Calculated properties

Compound & Space group & Case & Method & Result & experiment \\
\hline
Li4RuIrO6 & C2, No. 5 & (010)-plane biaxial strain: +1.6% & GGA-PBEsol & magnetic moment per atom 0.25 μB per atom & - \\
Cs2Ag4Cl4IBr & Pm, No. 6 & - & GGA-PBEsol & calculated Eg^dir 2.084 eV & - \\
Na6GeWO8 & P2, No. 3 & - & HSE & calculated Eg 4.61 eV & - \\
NiAs-type molybdenum mononitride & P6_3/mmc, No. 194 & under 10 GPa & GGA-PBE & V/N 9.8 Å^3/atom & MoN (P63mc) at ambient pressure: volume 10.01 Å³/atom (diffraction) \\
PbTi2HfO6 & R32, No. 155 & - & SevenNet-0 (machine-learned potential) & softest optical mode frequency at q = 0 (negative if unstable) -207.9 cm-1 & - \\
tritin tetranitride & I-43d, No. 220 & under 15 GPa & r²SCAN & mh* (harmonic average over directions) 0.808 m0 & - \\
TiNbCl6 & Fm-3m & - & RPBE & softest optical mode frequency at q = 0 (negative if unstable) -52.53 cm-1 & - \\
Sr2HfSnO6 & Fm-3m & - & GGA-PBEsol & softest optical mode frequency at q = 0 (negative if unstable) -165.7 cm-1 & - \\